DFT-r2SCAN gives ordered Mg0.25Zn0.75Co (P4/mmm) a magnetic moment of 0.79 μB/atom.

MACE-MPA-0 (machine-learned potential) gives antiperovskite Ba3SnO (Pm-3m) (+3.6% biaxial strain in the (110) plane) an E(ε) − E(0) of 19.52 meV per atom and an average in-plane stress (tensile positive) of 2.461 GPa.

rVV10 gives C10H24P2O4 (C2/m) a calculated minimum direct energy gap of 3.223 eV.

HSE06+D3 gives GaAlSe2 (P-6m2) (-1% biaxial strain in the (0001) plane) a calculated minimum direct energy gap of 2.651 eV, a median energy of optical transitions of 6.138 eV, an E(ε) − E(0) of 1.937 meV per atom and an average in-plane stress (tensile positive) of -1.225 GPa.

HSE06+D3(BJ) gives C7H10O5 (P21) (at 6 GPa) a calculated minimum direct energy gap of 6.168 eV.

DFT-r2SCAN gives RhPt5Cu4 (P4/mmm) a cell volume per atom of 13.7 Å³ per atom.

DFT-r2SCAN predicts that LaNiSi (I41md) has a near-Fermi-level density of states (DOS, window half-width ≈ 0.2 eV) of 0.737 states/eV per atom.

DFT-HSE06 gives PbMgSSe (R3m) (R3m atomic arrangement with 50% mixed pairs) a relative energy vs. R-3m ordering of -5.401 meV per atom.

SevenNet-0+D3(BJ) (machine-learned potential) gives C2F6Hg2O6S2 (P-1) a cell volume per atom of 15.2 Å³ per atom. Experiment gives it a volume of 15.53 Å³/atom (diffraction).

DFT-HSE06 gives Cs2LiCrF6 (P-3m1) a calculated band gap of 5.58 eV.

SevenNet-l3i5+D3(BJ) (machine-learned potential) gives In4GaScN6 (P3) a stiffness matrix element C44 of 46.58 GPa, a Poisson's ratio νH in the Hill approximation of 0.337, a polycrystalline longitudinal sound velocity of 5.729 km/s, a polycrystalline transverse sound velocity of 2.843 km/s and a θD from the mean sound velocity of 387.6 K.

DFT-r2SCAN gives V4Pd5Pt3 (C2) (under biaxial strain of +4.5% in the (001) plane, other dimensions fixed) a ⟨dNN⟩ of 2.694 Å, a shortest V–neighbor distance in the first coordination shell of 2.668 Å and a longest V–neighbour distance in the first coordination sphere of 3.032 Å.

DFT (LDA) gives InAl3P3As (P3m1) (remark: doubtful: it includes the strain energy of another functional's geometry) a ΔHf of -0.45 eV/atom.

DFT-PBEsol predicts that NbMo4Co (F-43m) (on the lattice of NbFe4Co) has a ⟨dNN⟩ of 2.446 Å and an average distance from the Mo site to its 6 nearest neighbors of 2.318 Å.

DFT-r2SCAN predicts that SnPd2SeS2 (C2/m) has a near-Fermi-level density of states (DOS, window half-width ≈ 0.4 eV) of 0.234 states/eV per atom.

DFT-HSE06 gives MnCu4S5 (I-4) (-1% biaxial strain in the (001) plane) a calculated band gap of 0.00 eV.